chalcopyrite ZnSiAs$_2$, 2 GPa by r²SCAN → lowest Γ-point phonon frequency excluding acoustic modes (imaginary reported as negative) 79.12 cm⁻¹, mean electronic dielectric constant ε$_∞$ 10.83, orientationally averaged refractive index in the long-wavelength limit 3.290; vs experimental value: ZnSiAs2 (I-42d) at ambient pressure: electronic permittivity = 10.475 (along c); ZnSiAs2 (chalcopyrite, I-42d) at ambient pressure: refractive index = 3.19 (at 10600 nm)
Rh$_4$RuFeTi$_6$ [#139] by LDA (remark: doubtful: it includes the strain energy of another functional's geometry) → formation enthalpy -0.70 eV per atom
Ag$_2$CaSiSTe$_3$ [#8] by DD-PBE0 → computed energy band gap 1.93 eV
ordered ZnS$_{0.2}$Se$_{0.8}$ [#160], +2.4% biaxial (11$\bar{2}$0) strain at constant perpendicular cell length by HSE06 → computed energy band gap 2.24 eV; vs experimental value: ZnS0.2Se0.8 (P63mc): band gap = 2.84 eV (nanostructure, UV-vis absorption edge)
ordered Cs$_{0.5}$Rb$_{1.5}$KAs [#156], 1 GPa by HISS → computed energy band gap 0.83 eV
InCu$_2$Y [#225], in the HfCu$_2$In lattice by r²SCAN → computed energy band gap 0.00 eV
ordered Ta$_{0.5}$Nb$_{0.5}$WMo$_4$ [#2], biaxial ε$_∥$ = +1.2%, (100) plane by HSE06 → volume per atom 16.0 A^3/atom
LiMgCa [#107] by PBEsol → formation enthalpy -0.04 eV per atom